Within PBEsol, the (331) surface plane of C15 ZrV$_{2}$ (space group Fd$\bar{3}$m) is found to have a work function Φ of 3.63 eV.

Within HSE06, Sr$_{9}$Y$_{2}$O$_{12}$ (space group P$\bar{3}$m1) is found to have a theoretical minimum direct energy gap of 4.91 eV.

Within PBEsol, cubic Sc2O3 (space group Ia-3) (temperature: 300) is found to have a phonon thermal conductivity κ$_{ph}$ in the best heat-conducting direction at room temperature (Boltzmann transport, PBEsol functional) of 13.19 W/(m K), an average κ$_{L}$ at room temperature without isotope scattering (PBEsol, phonon BTE) of 13.22 W/(m K), a four-phonon scattering fraction for heat-carrying phonons at room temperature (BTE, PBEsol) of 2.0 %, a MFP above which phonons contribute half of κ$_{L}$ at room temperature from the Boltzmann transport equation with PBEsol of 71.4 nm, a κ$_{L}$ along a at room temperature (PBEsol, phonon BTE) of 13.19 W/(m K) and a b-axis lattice thermal conductivity κ$_{lat}$ at room temperature (PBEsol, phonon BTE) of 13.19 W/(m K). Experiment gives Sc2O3 (Ia-3) a thermal conductivity of 16.5 W/(m K) (295 K).

Within optB86b-vdW, Zn$_{2}$GaAl$_{3}$ (space group Cmcm) is found to have a mean atomic volume of 16.2 Å³/atom.

Within r2SCAN, Bi$_{6}$SeO$_{12}$ (space group R$\bar{3}$) is found to have a bulk elastic modulus of 77 GPa.

Within r2SCAN+rVV10, LiCdAl$_{3}$Sb$_{4}$ (space group P$\bar{4}$2m) is found to have a bulk elastic modulus of 53 GPa.

AlZr2S4 (space group Fd-3m) was studied in r2SCAN, where its width of the transparency window above the lowest plasmon equals 0.00 eV, its width of the spectral range with hyperbolic behavior equals 0.00 eV, its CIELAB chroma equals 5, its perceptual lightness L* equals 41, its red–green coordinate a* equals 4 and its CIELAB b* equals -3.

PbC$_{2}$NH$_{8}$I$_{2}$Br (space group P1) was studied in HSE06, where its theoretical band gap equals 2.32 eV.

CuHg$_{3}$O$_{4}$ (space group C2/c) was studied in r2SCAN+U, where its ΔE$_{f}$ equals -0.50 eV atom⁻¹.

Within Boltzmann equation in PET-MAD, on a structure that the potential relaxed and DFT didn't, NaBeP (space group P63/mmc) (temperature: 300) is found to have a directionally averaged lattice contribution to the thermal conductivity at room temperature (MLFF + BTE) of 17.70 W/(m K), a maximum directional lattice thermal conductivity κ$_{lat}$ at room temperature (BTE with MLIP force constants) of 23.58 W/(m K), a lattice thermal conductivity along the least conductive direction at room temperature (BTE, machine-learned potential) of 5.95 W/(m K), a ratio of largest to smallest principal lattice thermal conductivity at room temperature from the phonon Boltzmann equation with a machine-learnt potential of 3.96, a mean lattice contribution to the thermal conductivity at room temperature with all elements monoisotopic (Boltzmann equation, machine-learnt potential) of 17.70 W/(m K) and a mean frequency-normalised phonon linewidth at room temperature from MLIP-based Boltzmann transport of 0.90 %.

Within r2SCAN, Ta$_{2}$Fe$_{4}$InGa (space group P4/mmm) is found to have a mean atomic volume of 14.2 Å³/atom.

ZrTiTe$_{4}$ (space group P2/m) was studied in r2SCAN+rVV10, where its density equals 6.18 g/cm3, its formation energy with respect to competing phases equals 15 meV atom⁻¹, its E$_{coh}$ equals 4.41 eV atom⁻¹ and its DOS(E$_{F}$) equals 0.33 per eV per atom.

Within r2SCAN, ScAl$_{2}$N$_{3}$ (space group Pmn2$_{1}$) is found to have a shear modulus of elasticity of 106 GPa and a Young modulus of 268 GPa.

Within r2SCAN+rVV10, Zn(NO3)2 (space group R-3) is found to have a shear modulus of elasticity of 16 GPa and a Young modulus of 42 GPa.

Pb$_{4}$HfMo$_{3}$O$_{15}$ (space group P2$_{1}$) was studied in r2SCAN+U, where its theoretical band gap equals 2.65 eV.

Within r2SCAN+rVV10, Cd$_{3}$SiAs$_{3}$ (space group P2/c) is found to have a mean atomic volume of 24.9 Å³/atom.